Computed values

crystal & symmetry & system & functional & remark & maximum zone-center phonon frequency (no LO-TO splitting) [1/cm] & measured \\
\hline
SnGeS$_{4}$ & I$\bar{4}$ & - & PET-OMAD-S (machine-learned potential) & without LO-TO splitting & 382 & - \\
TiSiO$_{4}$ (titanium orthosilicate) & Cmmm & - & LDA+U & without LO-TO splitting & 872 & - \\
Sr$_{2}$NbSnO$_{6}$ & I4/m & - & MACE-MPA-0 (machine-learned potential) & without LO-TO splitting & 522 & - \\
W3MoO12 & Pmm2 & -0.8% biaxial strain in the (001) plane & PET-MAD-S 1.6 (machine-learned potential) & without LO-TO splitting & 1044 & - \\
Pb2YNbO6 & Fm-3m & on the lattice of Ba2YNbO6 & LDA & without LO-TO splitting & 829 & - \\
CsGaF$_{4}$ & I$\bar{4}$m2 & - & LDA & without LO-TO splitting & 621 & - \\
4H-SiC & P63mc & -1.2% biaxial strain in the (0001) plane & EDIP (force field) & without LO-TO splitting & 1110 & unstrained SiC (3-layer polytype, F-43m): highest zone-centre phonon = 795 cm⁻¹ (Raman) \\
Ba$_{2}$PbWO$_{6}$ & I4/m & - & PBEsol & without LO-TO splitting & 785 & - \\
ZrPI & P3m1 & - & PBE+D3(BJ) & without LO-TO splitting & 320 & - \\
BaPd$_{2}$Sb$_{2}$ & P4/mmm & - & PBEsol & without LO-TO splitting & 189 & - \\
Na$_{2}$S (sodium sulfide) & Fm$\bar{3}$m & - & rSCAN & doubtful; without LO-TO splitting & 234 & - \\
ScBN2 & Pmn21 & - & MACE-MPA-0+D3(BJ) (machine-learned potential) & without LO-TO splitting & 1036 & - \\
SrCdVO$_{4}$ & I4mm & - & PET-OMat-S (machine-learned potential) & doubtful: it relaxed to a cell whose proportions differ from the given one's by over 8%; without LO-TO splitting & 683 & - \\
PbHgSeTe & P3m1 & - & PET-MAD-S 1.6 (machine-learned potential) & without LO-TO splitting & 143 & - \\
CuCd & Pm$\bar{3}$m & - & optB88-vdW & without LO-TO splitting & 149 & - \\
La$_{2}$ScAl$_{3}$O$_{9}$ & P$\bar{3}$m1 & - & PBE & without LO-TO splitting & 799 & - \\
Zn2SnSiO6 & R3 & - & rigid-ion Morse (force field) & without LO-TO splitting & 835 & - \\
Ca$_{3}$PbF$_{8}$ & P4/mmm & - & PET-MAD-S 1.6 (machine-learned potential) & without LO-TO splitting & 424 & - \\
MgLa$_{2}$S$_{4}$ & Fd$\bar{3}$m & P = 1.5 GPa & PET-OMat-S (machine-learned potential) & without LO-TO splitting & 300 & - \\
TaC (tantalum carbide) & P6$_{3}$/mmc & - & rev-vdW-DF2 & without LO-TO splitting & 702 & - \\
LuTeF & R$\bar{3}$m & - & WC & without LO-TO splitting & 435 & - \\
TiSi (titanium monosilicide) & Cmmm & - & PBE & without LO-TO splitting & 352 & - \\
AlN (aluminum nitride) & Fm$\bar{3}$m & -3% (001) biaxial strain & PBE & without LO-TO splitting & 565 & AlN (F-43m): highest zone-centre phonon = 646 cm⁻¹ (film, infrared spectroscopic ellipsometry) \\
YAlO3 & P3m1 & - & PBE+D3(BJ) & without LO-TO splitting & 740 & - \\
YSc3InN5 & R3m & - & PBE & without LO-TO splitting & 604 & - \\
Cd3ZnSe2Te2 & P3m1 & -3% uniaxial strain along [0001] & SevenNet-0 (machine-learned potential) & without LO-TO splitting & 199 & - \\
PbSnO2 & - & sheet, +4% biaxial strain in its plane & PET-MAD-S 1.6 (machine-learned potential) & without LO-TO splitting & 461 & - \\
CdHgSeTe & R3m & - & PET-MAD-S 1.6 (machine-learned potential) & without LO-TO splitting & 157 & - \\
ZrSi$_{5}$C$_{5}$Sn & P3 & - & PET-OMat-S (machine-learned potential) & without LO-TO splitting & 722 & - \\
Pd9Al2Ge & P-3m1 & - & SevenNet-l3i5 (machine-learned potential) & without LO-TO splitting & 237 & - \\
VNb$_{2}$CN$_{2}$ & I4mm & - & MACE-MPA-0 (machine-learned potential) & without LO-TO splitting & 551 & - \\
WMo & Cmmm & +2.4% biaxial strain in the (100) plane, other dimensions held & CHGNet 0.3.0 (machine-learned potential) & without LO-TO splitting & 95 & - \\